- ordered In0.5Al0.25Ga0.25Sb in I-42m, No. 121: GGA-PBEsol lattice constant a 6.331 Å, lattice constant c 12.64 Å
- O3-NaScO2 in R-3m, No. 166: GGA-PBEsol lattice constant a 3.146 Å, lattice constant c 16.23 Å [experiment: a = 3.166, c = 16.27 Å (diffraction)]
- ordered Mg0.5Zn0.5Sn2O5 in Amm2, No. 38: r²SCAN lattice constant a 10.26 Å, lattice constant b 3.945 Å, lattice constant c 10.34 Å
- Mg2Sn3O8 in P63mc, Au substituting for Mg (6-fold site), 1 in 4: r²SCAN lattice constant a 6.289 Å, lattice constant c 9.621 Å, mean distance from the doped site to its 6 nearest neighbours 2.309 Å, change in volume per atom 4.548 %
- ordered BiSbSe1.5Te1.5 in R3m, No. 160, As incorporated on the Te sublattice (site 2 of 3), 1 in every 12 substituted: r2SCAN+D3(BJ) lattice constant a 4.184 Å, lattice constant c 59.96 Å, mean distance from the doped site to its 3 nearest neighbours 2.740 Å, change in volume per atom -1.833 %
- ordered GaTe0.5Se0.5 in R3m, No. 160, Cl incorporated on the Se sublattice, -0.5% biaxial strain in the (0001) plane (indexed on the ordered cell), 1 in 7: PBE+D3(BJ) lattice constant a 3.919 Å, lattice constant c 24.36 Å, mean distance from the doped site to its 3 nearest neighbours 2.615 Å, change in volume per atom -0.065 %
- δ-AuSn in P6_3/mmc, No. 194: GGA-PBEsol lattice constant a 4.336 Å, lattice constant c 5.538 Å [experiment: a = 4.323, c = 5.523 Å (NiAs (B8) type, powder, X-ray diffraction)]
- ordered InP0.8Sb0.2 in I-4, No. 82: GGA-PBEsol lattice constant a 9.472 Å, lattice constant c 6.001 Å
- GeSb2Se4 in R3m, No. 160, Al incorporated on the Ge sublattice, 1 in every 4 substituted: rev-vdW-DF2 lattice constant a 4.019 Å, lattice constant c 38.72 Å, mean distance from the doped site to its 3 nearest neighbours 2.506 Å, change in volume per atom -0.695 %
- InAl3B2As6 in P1: GGA-PBE lattice constant a 3.869 Å, lattice constant b 6.808 Å, lattice constant c 10.29 Å, density 4.399 g/cm³, mean distance to the nearest neighbour 2.267 Å, mean distance from In to its 4 nearest neighbours 2.592 Å
- orthorhombic tridymite (silicon dioxide) in C222_1, No. 20: GGA-PBE lattice constant a 5.044 Å, lattice constant b 8.923 Å, lattice constant c 8.378 Å, density 2.117 g/cm³, mean distance to the nearest neighbour 1.620 Å, shortest distance between two atoms 1.616 Å [experiment: a = 5.034, b = 8.755, c = 8.212 Å (diffraction, on the paper's own axes), density 2.26 g/cm³ (α-tridymite, natural mineral)]
- C15 ZrFe2: GGA-PBEsol lattice constant a 6.921 Å [experiment: a = 7.065 Å (C15)]
- SrCu4As2 in R-3m: r²SCAN lattice constant a 4.161 Å, lattice constant c 23.61 Å [experiment: a = 4.203, c = 23.452 Å (diffraction)]
- IrAl3 in P6_3/mmc, No. 194, Zn incorporated on the Al sublattice (3-fold site), 4.17% Zn substitution: GGA-PBE lattice constant a 4.300 Å, lattice constant c 7.791 Å, mean distance from the doped site to its 3 nearest neighbours 2.544 Å, change in volume per atom -0.026 %
- VMo3N4 in P-3m1, No. 164, F incorporated on the N sublattice (next to 6 Mo), 25% F-doped, under -1% (0001) epitaxial strain: GGA-PBEsol lattice constant a 2.787 Å, mean distance from the doped site to its 6 nearest neighbours 2.497 Å
- Si3GeSn2 in I-4m2, No. 119: GGA-PBEsol lattice constant a 4.134 Å, lattice constant c 17.53 Å, density 4.370 g/cm³, mean distance to the nearest neighbour 2.512 Å, shortest distance between two atoms other than H 2.454 Å
- ordered GaTe0.25Se0.5S0.25 in P3m1, No. 156, Zn incorporated on the Ga sublattice (site 3 of 4), 1 in every 16 substituted: PBE+D3(BJ) lattice constant a 3.807 Å, lattice constant c 15.95 Å, mean distance from the doped site to its 4 nearest neighbours 2.446 Å, change in volume per atom -1.494 %
- In2Ga3YN6 in P3m1, No. 156: GGA-PBEsol lattice constant a 3.393 Å, lattice constant c 16.58 Å
- AlH3 in Pnnm: GGA-PBE lattice constant a 5.447 Å, lattice constant b 7.422 Å, lattice constant c 5.805 Å [experiment: a = 5.381, b = 7.356, c = 5.775 Å (synchrotron X-ray powder diffraction, on the paper's own axes)]
- V in Im-3m: GGA-PBEsol lattice constant a 2.959 Å, density 6.528 g/cm³, mean distance to the nearest neighbour 2.563 Å, mean distance from V to its 8 nearest neighbours 2.563 Å [experiment: a = 3.027 Å (diffraction), density 6 g/cm³ (cubic)]
- Hf3TiN4 in I4/mmm: GGA-PBE lattice constant a 4.482 Å, lattice constant c 8.949 Å
- Sr2HfRuO6 in C2/m, No. 12: r²SCAN lattice constant a 9.798 Å, lattice constant b 5.653 Å, lattice constant c 5.703 Å, β of the conventional cell 125.5 °
- Fe5B2Si in I4/mcm, No. 140: LDA lattice constant a 5.412 Å, lattice constant c 9.888 Å [experiment: a = 5.54, c = 10.32 Å (Cr5B3 type)]
- ThOs2Si2 in I4/mmm, No. 139, Au incorporated on the Os sublattice, 1 in every 10 substituted: r²SCAN lattice constant a 4.208 Å, lattice constant c 9.896 Å, mean distance from the doped site to its 4 nearest neighbours 2.537 Å, change in volume per atom 0.592 %